First-principles data

Q: What does HSE give for a two-dimensional crystal of PbSe (2L, parallel, top-layer Pb over bottom-layer Se)?
A: The calculated band-gap energy is 0.91 eV.

Q: What does LDA+U give for a two-dimensional crystal of CoO<sub>2</sub> (bilayer, one layer rotated by 180°, O directly above Co)?
A: The max. atomic spin moment m<sub>s</sub> is 1.084 μB.

Task: estimate the GGA-PBEsol result for Mg2LiAu (P-3m1) (3 + 3 superlattice).
Answer: mean atomic volume 18.0 A^3/atom

Task: estimate the HSE result for a two-dimensional crystal of MoS<sub>2</sub> (bilayer, one layer rotated by 180°, S directly above Mo).
Answer: EA 4.09 eV

Task: estimate the optB88-vdW result for monoclinic PtPdTe<sub>2</sub>SeS (Pm) (1/1 superlattice).
Answer: mean atomic volume 23.0 A^3/atom

Task: estimate the DFT-LDA result for a two-dimensional crystal of PbHgTe<sub>2</sub>.
Answer: calculated E<sub>g</sub> (direct) 0.471 eV

Q: What does PBE+D3(BJ) give for a two-dimensional crystal of Pt<sub>2</sub>SeTe (bilayer, one layer rotated by 180°, Se directly above Pt)?
A: The a-axis lattice constant is 3.837 Å, the mean NN distance is 2.528 Å, the vertical distance between the top and bottom atoms is 10.65 Å and the spacing d between monolayer centers in the bilayer is 6.681 Å.

Task: estimate the r²SCAN result for a two-dimensional crystal of ZrAsBr (bilayer, one layer rotated by 180°, As directly above Br) (remark: doubtful).
Answer: EA 3.50 eV

Q: What does GGA-PBE give for B1 SrSe?
A: The a-axis lattice constant is 6.301 Å, the theoretical density is 4.423 g/cm3, the mean NN distance is 3.151 Å and the mean separation ⟨d⟩ between selenium and its 6 closest neighbors is 3.151 Å.
In experiments on it, a = 6.24 Å (NaCl type) and the density is 4.54 g/cm³.

Task: estimate the rSCAN result for rhombohedral Hf<sub>3</sub>Zr<sub>3</sub>AlSn (R3) (1/1 superlattice).
Answer: calculated band-gap energy 0.00 eV

Task: estimate the GGA-PBEsol result for tetragonal ThNBr (P4/nmm) (remark: doubtful: it relaxed to a cell whose proportions differ from the given one's by over 8%).
Answer: mean atomic volume 20.6 A^3/atom

Q: What does PET-OMAD-S (machine-learned potential) give for monoclinic Nb<sub>2</sub>PSbS<sub>2</sub> (Cm)?
A: The mean atomic volume is 18.6 A^3/atom.

Q: What does GGA-PBEsol give for cubic BaSnO<sub>3</sub>?
A: The mean atomic volume is 14.1 A^3/atom.
As measured, BaSnO3 (Pm-3m) has a volume of 13.87 Å³/atom (diffraction).

Task: estimate the GGA-PBEsol result for trigonal AlGaB<sub>2</sub>P<sub>4</sub> (P3m1) (1/1 superlattice) (remark: doubtful: the gap is so narrow that the bands may be inverted).
Answer: electron effective mass 0.29 m₀

Q: What does GGA-PBE give for Ir?
A: The a-axis lattice constant is 3.872 Å, the theoretical density is 21.99 g/cm3, the mean NN distance is 2.738 Å and the mean separation ⟨d⟩ between iridium and its 12 closest neighbors is 2.738 Å.
In the lab, it shows a = 3.84 Å (fcc, 298 K) and a density of 22.4 g/cm³ (298 K, rounded value).

Task: estimate the PBE+D4 result for a sheet of InGaSeTe (two layers, parallel, Se over Ga).
Answer: calculated E<sub>g</sub> (direct) 1.120 eV

Q: What does revPBE give for tetragonal NiPd (P4/mmm) (3/3 superlattice)?
A: The density of states N(E) averaged over approximately E<sub>F</sub> ± 0.4 eV is 1.447 states/eV per atom, the spin polarization near the Fermi level is -50.18 % and the max. atomic spin moment m<sub>s</sub> is 0.720 μB.

Task: estimate the r²SCAN result for ZrWSn2Se8 (C2/m).
Answer: density of states N(E) averaged over approximately E<sub>F</sub> ± 0.4 eV 0.415 states/eV per atom

Q: What does r²SCAN give for rhombohedral BaSrHfSnO<sub>6</sub> (R-3m) (2/2 superlattice)?
A: The E<sub>form</sub> is -3.12 eV atom⁻¹.

Task: estimate the MACE-MPA-0 (machine-learned potential) result for trigonal LaLuY<sub>2</sub>O<sub>6</sub> (P3m1) (2/2 superlattice).
Answer: mean atomic volume 14.2 A^3/atom

Q: What does GGA-PBE give for trigonal TiNbC (P3m1)?
A: The density of states N(E) averaged over approximately E<sub>F</sub> ± 0.4 eV is 0.803 states/eV per atom.

Q: What does PET-OMat-S (machine-learned potential) give for hexagonal TaTiB<sub>4</sub> (P6/mmm) (1/1 superlattice)?
A: The mean atomic volume is 8.9 A^3/atom.

Q: What does revPBE give for monoclinic PdPtGeSi (Pc) (2/2 superlattice)?
A: The density of states N(E) averaged over approximately E<sub>F</sub> ± 0.4 eV is 0.286 states/eV per atom.

Q: What does GGA-PBEsol give for IrPd (P4/mmm) (1 + 1 superlattice)?
A: The mean atomic volume is 14.2 A^3/atom.